formula & symmetry & case & theory & remark & result & experimental value \\
\hline
Sr2CoZnO2Se2 & P3m1 & uniaxial [11-20] strain of -1% & v2-sregTM & not the ground state & net moment 0.37 μB/atom & - \\
SeO2 & Ama2 & - & DFT (PBEsol) & - & volume 14.7 Å³/atom & SeO2 (P42/mbc): volume 14.75 Å³/atom (286 K, diffraction) \\
ZrTiPbO2 & Cmcm & - & r2SCAN meta-GGA & - & net moment 0.24 μB/atom & - \\
GaSb-I & - & under biaxial strain of -1.2% in the (111) plane & DFT-LDA & - & volume 27.6 Å³/atom & - \\
MgBeSn2P2As2 & P1 & - & HSE06 hybrid DFT & - & calculated band gap 1.53 eV & - \\
InGaZnO4 & R3m & uniaxial [1-100] strain of -1.5% & DFT-LDA & - & volume 11.4 Å³/atom & - \\
YHf2N3 & P-3m1 & uniaxial [0001] strain of +2% & WC & - & density of states within about 0.2 eV of the Fermi level 0.263 states/eV per atom & - \\
Mg3Cu2In & P4/mmm & - & SCAN & - & density of states within about 0.2 eV of the Fermi level 0.286 states/eV per atom & - \\
BaScZn2Ge2 & P-3m1 & - & MACE-MPA-0 (machine-learned potential) & - & elastic constant C44 37.67 GPa; Poisson's ratio (Hill average) 0.246; longitudinal speed of sound in a polycrystal 4.092 km/s; transverse speed of sound in a polycrystal 2.376 km/s; elastic Debye temperature 278.6 K & - \\
BaBi2Al2O7 & R32 & +1.5% biaxial strain in the (0001) plane, other dimensions held & DFT (PBEsol) & - & energy relative to the unstrained cell 3.713 meV/atom; mean in-plane stress, positive in tension 2.196 GPa & - \\
ZrMnPt & P4/nmm & - & DFT (PBEsol) & not the ground state & elastic constant C13 105.5 GPa; elastic constant C33 180.6 GPa; elastic constant C44 73.19 GPa; largest spin moment on one atom 3.537 μB; Poisson's ratio (Hill average) 0.312; longitudinal speed of sound in a polycrystal 4.203 km/s & - \\
InGa5P6 & P3m1 & - & r2SCAN meta-GGA & - & lowest optical phonon at the zone centre (negative if imaginary) 45.21 cm⁻¹ & - \\